{"compound": "Mg15Te4Se11(104) surface", "space_group": "P21", "method": "r2SCAN", "surface energy [J/m²]": 0.45}
{"compound": "Ba3Ru8O24", "space_group": "P2/m", "method": "r2SCAN", "density [g/cm³]": 4.97, "energy above competing phases [meV/atom]": 47, "cohesive energy [eV/atom]": 5.01}
{"compound": "Ba2Ga", "space_group": "Pnma", "method": "r2SCAN+rVV10", "remark": "the magnetic order is undecided", "largest atomic moment [μB]": 0.16, "magnetisation [T]": 0.05, "size of the spin polarisation at Fermi level [%]": 8, "lead of parallel spins over the best other order [meV per magnetic atom]": 3}
{"compound": "LuY3Cu4Mg12S20", "space_group": "Pmm2", "system": "ion: Mn2+", "method": "a hybrid's calculation of manganese's light (HSE06 ΔSCF on r2SCAN+U's structure, scaled to measurement)", "energy of Mn²⁺'s emission [eV]": 1.72}
{"compound": "NbCuSi", "space_group": "P4/nmm", "method": "r2SCAN, at 300 K with vibrations", "volume at 300 K with vibrations by r2SCAN [Å³ per atom]": 14.06}
{"compound": "MnIn17Ga18As35S", "space_group": "Pm", "method": "r2SCAN+rVV10", "shear modulus [GPa]": 35, "Young's modulus [GPa]": 90}
{"compound": "Zr2TeO6", "space_group": "P21/c", "method": "r2SCAN", "density [g/cm³]": 5.87, "energy above competing phases [meV/atom]": 25, "cohesive energy [eV/atom]": 6.24}
{"compound": "BaSrHf2Pd4", "space_group": "P4/mmm", "system": "face: (0 0 1)", "method": "PBEsol, with faces that a learned potential relaxed and DFT didn't", "formation energy of a 5 nm particle, from slabs that a learned potential relaxed and DFT didn't [eV per atom]": -0.393}
{"compound": "CoAl3(21-30) surface", "space_group": "P63/mmc", "system": "without spin polarization", "method": "r2SCAN", "work function [eV]": 4.41}
{"compound": "Tl4TiO4", "space_group": "C2", "method": "r2SCAN+rVV10", "formation energy [eV per atom]": -1.60}
{"compound": "V3Co4Be7Si", "space_group": "Fm-3m", "system": "(100) surface", "method": "r2SCAN", "surface energy [J/m²]": 2.69}
{"compound": "Lu2S3 (lutetium sesquisulfide)", "space_group": "Fddd", "method": "r2SCAN", "magnetic moment [μB per atom]": 0.00}
{"compound": "Cd4ZnTe5", "space_group": "R3m", "system": "(11-20) surface", "method": "the study of adsorption in HSE06 (starting from r2SCAN+rVV10's structures)", "adsorption energy of O by HSE06 [eV]": 2.04, "adsorption energy of S by HSE06 [eV]": 0.75, "adsorption energy of O less that of S by HSE06 [eV]": 1.29}
{"compound": "Nb5P4(110) surface", "space_group": "I4/m", "method": "r2SCAN", "remark": "on (110), next to Nb", "barrier to splitting gaseous H2 in r2SCAN [eV]": 0.3, "barrier to splitting adsorbed H2 in r2SCAN [eV]": 0.58, "transition-state energy for splitting H2 in r2SCAN [eV]": 0.30, "energy of H2's fragments side by side in r2SCAN [eV]": 0.14}
{"compound": "Pt4GeAs7", "space_group": "R3", "method": "r2SCAN", "magnetic moment [μB per atom]": 0.00}
{"compound": "SrLaSiO3N(101) surface", "space_group": "Pnma", "method": "r2SCAN", "surface energy [J/m²]": 0.89}